Formula; Space group; measured; Functional; Result
Sr4BiBr5; #71; -; HSE06 hybrid DFT; theoretical minimum direct energy gap 1.80 eV
U2TaC2; C2/m; -; r2SCAN meta-GGA; atomic volume 14.3 Å3/atom
GdAuGa; Pnma; -; r2SCAN meta-GGA; magnetic moment 0.00 Bohr magnetons per atom
NaIrSn4; #140; -; r2SCAN meta-GGA; ΔE_f -0.18 eV/atom
VFe2B2; P-4m2; -; r2SCAN meta-GGA; ΔE_f -0.48 eV/atom
In2AlP3; I-4m2; -; HSE06 hybrid DFT; "theoretical minimum direct energy gap 2.12 eV; ρ_calc 4.06 g/cm³; formation energy ΔE_cp relative to the most competing phases 16 meV/atom"
Li5Hg2As3Se12; #7; -; r2SCAN meta-GGA; magnetic moment 0.00 Bohr magnetons per atom
SrZrCl6; #163; -; r2SCAN meta-GGA; atomic volume 32.9 Å3/atom
LaYN2; #166; -; r2SCAN meta-GGA; "ρ_calc 6.40 g/cm³; formation energy ΔE_cp relative to the most competing phases 43 meV/atom; cohesive energy (E_coh) 6.10 eV/atom"
edgarite (FeNb3S6); -; density 4.99 g/cm³ (X-ray); DFT (PBE); "ρ_calc 5.23 g/cm³; formation energy ΔE_cp relative to the most competing phases -15 meV/atom; cohesive energy (E_coh) 5.47 eV/atom; total DOS at the Fermi energy 0.11 per eV per atom"
Fe5Ti3O12; P1; -; r2SCAN+U; "ρ_calc 4.87 g/cm³; formation energy ΔE_cp relative to the most competing phases 11 meV/atom"
LaOsO4; #15; -; r2SCAN meta-GGA; magnetic moment 0.00 Bohr magnetons per atom
Li3CrV2O6; #12; -; r2SCAN+U; bulk modulus B 132 GPa
Ruddlesden-Popper Sr3Cr2O7; -; -; r2SCAN+U; ρ_calc 5.41 g/cm³
CuGaTeI; #156; -; r2SCAN+rVV10; ΔE_f -0.29 eV/atom
LiNiBe5; #187; -; r2SCAN meta-GGA; atomic volume 8.7 Å3/atom
rhombohedral YOF; #166; density 5.23 g/cm³ (rhombohedral, powder, X-ray density, X-ray diffraction); r2SCAN meta-GGA; "ρ_calc 5.23 g/cm³; formation energy ΔE_cp relative to the most competing phases -27 meV/atom; cohesive energy (E_coh) 6.81 eV/atom"
calomel (HgCl); -; band gap 3.5 eV; HSE06 hybrid DFT; theoretical bandgap energy 3.31 eV
Zr3Ga2; #127; -; DFT (PBE); bulk modulus B 113 GPa
K2ZnPdF6; #225; -; r2SCAN meta-GGA; "ρ_calc 4.19 g/cm³; formation energy ΔE_cp relative to the most competing phases 17 meV/atom; cohesive energy (E_coh) 3.72 eV/atom"
Ba2ZnS3; Cmcm; -; HSEsol; ΔE_f -1.84 eV/atom
ThMnCoSb2; I4/mmm; -; r2SCAN meta-GGA; "largest site-resolved magnetic moment 4.05 μB; magnetisation μ_0M 0.00 T; absolute DOS spin polarization at E_F 0.0 %; E(lowest non-FM order) − E(FM) -133 meV per magnetic atom"
GaTaO4; #7; GaTaO4 (P2/c): band gap 4.61 eV (powder, diffuse reflectance); HSEsol; theoretical bandgap energy 4.89 eV
CsMnO2; #92; -; r2SCAN+U; "ρ_calc 4.75 g/cm³; formation energy ΔE_cp relative to the most competing phases 118 meV/atom; total DOS at the Fermi energy 0.19 per eV per atom"
Li3Ni3MnO8; #12; -; r2SCAN meta-GGA; atomic volume 8.9 Å3/atom
ZnTe; #136; ZnTe (F-43m): volume 28.22 Å³/atom (diffraction); r2SCAN+rVV10; atomic volume 29.6 Å3/atom
LiAlC; R-3m; -; r2SCAN+rVV10; magnetic moment 0.00 Bohr magnetons per atom
La2LuAlO6; R-3; -; r2SCAN meta-GGA; magnetic moment 0.00 Bohr magnetons per atom
ScIr3; #123; -; r2SCAN meta-GGA; "formation energy ΔE_cp relative to the most competing phases 35 meV/atom; cohesive energy (E_coh) 6.97 eV/atom; total DOS at the Fermi energy 0.82 per eV per atom"
NaLiB2O3F2; #155; -; r2SCAN meta-GGA; ΔE_f -2.69 eV/atom
Zn2SiO4 phase III; -; -; HSE06 hybrid DFT; magnetic moment 0.00 Bohr magnetons per atom
LiRhGa2; Fm-3m; -; r2SCAN meta-GGA; ΔE_f -0.58 eV/atom